Computed values

| formula | symmetry | experiment | functional | remark | formation energy per atom [eV per atom] |
|---|---|---|---|---|---|
| tetragonal AgTlTe2 | I-4m2 | formation enthalpy = -71.51 kJ/mol (298 K, EMF) | vdW-DF3-opt2 | - | -0.01 |
| rock-salt PbSe | Fm-3m | formation enthalpy = -0.5182 eV/atom (clausthalite, 298.15 K) | revTPSS | - | -0.56 |
| rhombohedral PbCs4Br6 | - | - | optB86b-vdW | - | -1.65 |
| B33 PtHf | Cmcm | formation enthalpy = -226 kJ/mol (experimental value quoted from Gachon et al.) | LAK | - | -1.21 |
| orthorhombic WTe2 | - | formation enthalpy = -38 kJ/mol, or -0.131 eV/atom (single crystal, 298.15 K, fluorine combustion calorimetry) | r2SCAN | - | -0.12 |
| Na2O2 | P-62m | formation enthalpy = -515 kJ/mol (298 K) | revPBE+D3 | - | -1.15 |
| monoclinic TaCl5 | C2/m | formation enthalpy = -859 kJ/mol (monoclinic, 298 K) | PBE | - | -1.40 |
| orthorhombic VAgRb2S4 | Fddd | - | r²SCAN+rVV10 | - | -1.12 |
| Al2W3O12 | Pbcn | - | HSE06 | - | -2.44 |
| β-GeS2 | P21/c | formation enthalpy = -125 kJ/mol, or -0.431 eV per atom (at 298 K, by fluorine bomb calorimetry) | RPBE | it relaxed far from the starting structure | -0.34 |
| orthorhombic CdCu2GeS4 | - | - | r2SCAN | - | -0.52 |
| B1 RbF | - | formation enthalpy = -557.7 kJ/mol (B1, 298.15 K) | LAK | - | -2.97 |
| orthorhombic Ba2SiO4 | Pnma | formation enthalpy = -544.8 kcal/mol, or -3.375 eV/atom | PBEsol | - | -3.08 |
| monoclinic Ga2SrO4 | P2_1/c | - | BLYP | - | -2.30 |
| orthorhombic CdCs2Ge3Se8 | P2_12_12_1 | - | B3LYP | it relaxed far from the starting structure | -0.75 |
| orthorhombic CuSe3Br | Pmna | - | vdW-DF-cx | - | -0.12 |
| monoclinic NiP2 | - | formation enthalpy = -40 kcal/mol (298 K) | r²SCANh | - | -0.46 |
| Heusler Pd2HfAl | Fm-3m | - | revTPSS | - | -0.81 |
| SiP2O7 | Pa-3 | - | vdW-DF3-opt2 | - | -2.38 |
| Pt5Se4 | P21/c | formation enthalpy = -265.4 kJ/mol (298 K) | PBE | - | -0.31 |
| perovskite MnRbF3 | Pm-3m | - | PBE | - | -2.55 |
| MnP-type CrAs | - | - | rVV10 | - | -0.09 |
| monoclinic Mg7Si4O16H2 | C2 | - | rev-vdW-DF2 | - | -2.75 |
| AlB2-type HfB2 | P6/mmm | formation enthalpy = -336.6 kJ/mol (hexagonal, 298 K) | SCAN | - | -1.02 |